Simulation summary

Task: estimate the MACE-MPA-0 (machine-learned potential) result for ordered Sr0.5Ca0.5Al2Si2 [P2/m] (-1% biaxial strain in the (001) plane).
Answer: atomic volume 21.6 A^3/atom

Q: What does PBE give for ordered Mg0.5Zn0.5O [Cmmm] (started as Cmmm (form 1))?
A: The atomic volume is 12.8 A^3/atom.

Task: estimate the PET-OMat-S (machine-learned potential) result for wurtzite CdO [P63mc] (+3% biaxial strain in the (11-20) plane).
Answer: atomic volume 17.4 A^3/atom
In the lab, unstrained CdO (Fm-3m) shows a volume of 12.94 Å³/atom (diffraction).

Q: What does PET-OMat-S (machine-learned potential) give for C2 Nb1 Ti1 W1 [R3m]?
A: The atomic volume is 12.3 A^3/atom.

Q: What does MEAM (force field) give for Co1 Mn2 Ni1 [P4/mmm] (remark: doubtful: it relaxed to a cell whose proportions differ from the given one's by over 8%)?
A: The atomic volume is 11.5 A^3/atom.

Q: What does PET-MAD-S 1.6 (machine-learned potential) give for Suzuki-type Li6MgBr8 [Fm-3m]?
A: The atomic volume is 21.9 A^3/atom.

Q: What does PBE+U give for Eu2Co3Ni9As7 [P-6]?
A: The atomic volume is 14.1 A^3/atom.

Q: What does EAM (force field) give for Al1 Co1 [P3m1] (remark: doubtful: it relaxed to a cell whose proportions differ from the given one's by over 8%)?
A: The atomic volume is 13.6 A^3/atom.

Task: estimate the GFN1-xTB (tight binding) result for ordered Sn0.125Si0.375Ge0.5 [P-43m] (-2.25% biaxial strain in the (111) plane).
Answer: atomic volume 23.4 A^3/atom

Task: estimate the PBE result for wurtzite GaN [P63mc] (+1% uniaxial strain along [11-20]).
Answer: atomic volume 11.8 A^3/atom
Experiment gives unstrained GaN (P63mc) a volume of 11.52 Å³/atom (diffraction).

Task: estimate the GFN1-xTB (tight binding) result for Ga3P2As [Imm2] (-2.4% uniaxial strain along [001]).
Answer: atomic volume 22.7 A^3/atom

Q: What does GFN1-xTB (tight binding) give for In2PAs [Pmn21]?
A: The atomic volume is 27.3 A^3/atom.

Task: estimate the PBE result for Sr2MgMoO6 [Fm-3m] (at 7.5 GPa).
Answer: atomic volume 12.0 A^3/atom
Experimentally, Sr2MgMoO6 (P-1) at ambient pressure has a volume of 12.29 Å³/atom (diffraction).

Task: estimate the PBEsol result for Cr1 Hf4 N6 Nb1 [P-3m1] (+1.2% uniaxial strain along [0001]).
Answer: atomic volume 10.7 A^3/atom

Q: What does CHGNet 0.3.0 (machine-learned potential) give for ordered Mg0.75Zn0.25O [Pm-3m]?
A: The atomic volume is 9.8 A^3/atom.

Task: estimate the PBEsol result for Pb2SnS2Te [Imm2].
Answer: atomic volume 27.6 A^3/atom

Q: What does PET-MAD-S 1.6 (machine-learned potential) give for Au1 S2 Sb1 [C2/m] (at 1.5 GPa)?
A: The atomic volume is 20.9 A^3/atom.

Task: estimate the PBE+U result for Ba2 Co3 F14 Sr2 [P-62m].
Answer: atomic volume 15.1 A^3/atom

Q: What does PBE give for Al5 Co1 Mo1 Ti1 [P4/mmm] (+0.5% uniaxial strain along [100])?
A: The atomic volume is 14.7 A^3/atom.

Q: What does PET-OMat-S (machine-learned potential) give for Al1 In1 O3 [P6_3/mmc] (-0.5% uniaxial strain along [0001])?
A: The atomic volume is 11.2 A^3/atom.

Task: estimate the r²SCAN result for O2 Pb1 Zn1 [P4mm].
Answer: atomic volume 17.0 A^3/atom

Q: What does PET-OMAD-S (machine-learned potential) give for ordered Cd0.25Hg0.25Zn0.5S [P3m1] (+3% biaxial strain in the (0001) plane)?
A: The atomic volume is 22.8 A^3/atom.

Task: estimate the r²SCAN result for Au2 Cu1 Sn1 [P-6m2].
Answer: atomic volume 19.8 A^3/atom

Task: estimate the PBEsol result for ordered Ge0.5Si2.5N4 [Pm] (+1.6% biaxial strain in the (001) plane).
Answer: atomic volume 11.0 A^3/atom